Simulation summary

[HSE] AsNbP2Ta2, film, in (010) orientation,, thickness ≈ 15 Å, indexed as {10-10} in the underlying hexagonal cell, V substituted for the outermost Ta: computed E_g = 0.0 eV
[LDA] GeNi2Y, film, in (10-10) orientation,, with a thickness of about 10 Å, orientation given in the ordered crystal's own axes: computed E_g = 0.0 eV
[r²SCAN] HCoO2 [R-3m], (10-10) surface, 8.2 Å film: computed E_g = 0.0 eV
[mBJ] GeSSe [Pccm]: computed E_g = 1.9 eV
[HSE] HInKSb (11-20) surface [No. 160], 6.8-Å-thick slab: computed E_g = 1.1 eV
[GW (G₀W₀@HSE06)] CaF6InLi [No. 143]: computed E_g = 8.7 eV
[HSE] Ag2GaInTe4 [No. 121]: computed E_g = 0.6 eV; vs lab value: AgGa0.5In0.5Te2 (alloy, I-42d): band gap 1.12 eV (film, 295 K, optical absorption edge)
[HSE] Cu2IrRh4 [No. 44]: computed E_g = 0.0 eV
[mBEEF] ScPbIO6 [P312], (11-20) surface, 10.7 Å film: computed E_g = 2.5 eV
[HISS] Mn2Al5Ga [Cmmm]: computed E_g = 0.0 eV
[r²SCAN+SOC] Ag2Pt7 (0001) surface [No. 162], 20.7-Å-thick slab: computed E_g = 0.0 eV
[OFR2] PbS2 [No. 205]: computed E_g = 0.9 eV
[N12] AuGaZr (001) surface [No. 62], 11.8-Å-thick slab: computed E_g = 0.0 eV
[r²SCAN] Hf4InMgN2 [No. 187]: computed E_g = 0.0 eV
[LDA] Mn3Si2 [R-3m]: computed E_g = 0.0 eV
[HSE] V5Sn [Cmmm], (100) surface, 4.3 Å film: computed E_g = 0.0 eV